Simulation summary

Formula & Symmetry & Case & Method & Remark & Computed band gap [eV] & lab value \\
\hline
Ag$_{2}$In$_{2}$GeSe$_{6}$ & Cc & r2SCAN+rVV10 optimized structure & DD-RSH-CAM with spin-orbit coupling & - & 1.70 & optical gap = 1.55 eV (single crystal, 300 K) \\
spinel magnesium chromite & - & - & rVV10 & - & 1.81 & MgCr2O4 (Fd-3m): band gap = 3.47 eV (nanostructure, UV-vis absorbance) \\
AgVO$_{2}$(IO$_{3}$)$_{2}$ & Pccn & r2SCAN-optimized structure & G0W0 from r2SCAN & - & 3.08 & - \\
RbTiO(AsO$_{4}$) (rubidium titanyl arsenate) & Pna2$_{1}$ & - & HSE06+D3 & - & 4.96 & - \\
C-type gadolinia & - & - & vdW-DF3-opt2 & - & 3.09 & band gap = 5.3 eV (approximate) \\
VMoO$_{5}$ (vanadyl molybdate) & P4/n & - & PBE0 & - & 4.09 & band gap = 1.6 eV (photoacoustic spectroscopy) \\
ErPdBi & F$\bar{4}$3m & - & optB88-vdW & 4f levels left out & 0.00 & - \\
defect chalcopyrite zinc gallium selenide & I$\bar{4}$ & - & B3LYP & - & 2.51 & band gap = 2.47 eV (powder, 295 K, diffuse reflectance) \\
BaSm$_{2}$Ti$_{4}$O$_{12}$ & Pm & - & r2SCAN0 & 4f levels left out & 4.90 & - \\
AuTeI & P2$_{1}$/c & - & PBE0 & - & 2.26 & optical gap = 0.9 eV (approximate value, spectral reflectance) \\
orthorhombic yttrium orthoferrite & Pnma & - & r2SCANh & - & 3.07 & band gap = 2.6 eV (n-type) \\
TlSe-type thallium monosulfide & - & r2SCAN+rVV10 optimized structure & HSE06 with spin-orbit coupling & - & 1.04 & band gap = 1.1 eV (single crystal) \\
cubic cesium silver antimony chloride & - & r2SCAN+rVV10 optimized structure & r2SCANh & - & 2.14 & - \\
orthorhombic ZnSb & Pbca & - & r2SCANh & - & 0.76 & band gap = 0.5 eV \\
trirutile cobalt tantalate & - & - & HSE06, corrected for spin-orbit coupling & - & 3.95 & optical gap = 3.22 eV (taking the gap as direct, at an unstated temperature, by diffuse reflectance, on a powder) \\
Y$_{2}$Mo$_{4}$O$_{15}$ & P2$_{1}$/c & r2SCAN-optimized structure & PBEsol with ACBN0's U's & - & 4.34 & optical gap = 3.5 eV (roughly, from a Tauc plot for an indirect gap, at an unstated temperature, by diffuse reflectance, on a powder) \\
skutterudite rhodium triantimonide & - & - & r2SCAN0 & - & 0.91 & - \\
Tl$_{3}$VS$_{4}$ (thallium vanadium sulfide) & I$\bar{4}$3m & r2SCAN+rVV10 optimized structure & DD-r2SCANH with spin-orbit coupling & - & 2.86 & band gap = 1.76 eV (cubic, photoconductivity) \\
rock-salt silver bromide & - & r2SCAN-optimized structure & PBE0 & - & 2.69 & band gap = 2.7 eV (indirect) \\
Tl$_{4}$PbTe$_{3}$ & I4/mcm & r2SCAN+rVV10 optimized structure & PBEsol with ACBN0's U's & - & 0.28 & band gap = 0.19 eV (tetragonal, single crystal, ellipsometry / UV-vis diffuse reflectance) \\
PtSe$_{2}$ (platinum diselenide) & P$\bar{3}$m1 & r2SCAN+rVV10 optimized structure & HISS & - & 0.16 & PtSe2 (1T, P-3m1): band gap = 0.62 eV (film, bilayer, scanning tunneling spectroscopy) \\
cubic zirconium(IV) nitride & - & r2SCAN-optimized structure & HSE & - & 1.55 & band gap = 1.6 eV (cubic Th3P4 type, direct; spectroscopy combined with theory, soft X-ray spectroscopy) \\
MnWO4 & P2/c & on the r2SCAN+U structure & CAM-B3LYP & - & 6.36 & - \\
Rb$_{2}$AgVS$_{4}$ & Fddd & - & vdW-DF-cx & - & 1.34 & - \\
NaBa2Cu3S5 & C2/m & - & LAK & - & 0.75 & - \\
zinc-blende CdS & F-43m & - & vdW-DF-cx & - & 1.03 & band gap = 2.5 eV \\
CsCl-type cesium iodide & - & r2SCAN+rVV10 optimized structure & r2SCANh & - & 5.18 & band gap = 6.1 eV (CsCl type) \\
LiH & Fm-3m & - & HSE & - & 3.95 & - \\
BaIn$_{2}$O$_{4}$ & P2$_{1}$/c & r2SCAN-optimized structure & LAK & - & 2.10 & band gap = 2.8 eV (monoclinic, powder, diffuse reflectance) \\
Tl2SnS3 & C2/m & on the r2SCAN+rVV10 structure & LAK & - & 1.42 & band gap = 1.44 eV (monoclinic) \\
BiTeCl (bismuth tellurochloride) & P6$_{3}$mc & r2SCAN+rVV10 optimized structure & G0W0 from PBE & - & 1.94 & band gap = 0.77 eV (an absorption edge that doping may raise slightly, at 5 K, by infrared transmission, on thin flakes) \\
TmPO$_{4}$ (thulium phosphate) & I4$_{1}$/amd & - & r2SCAN+D3 & 4f levels left out & 7.05 & - \\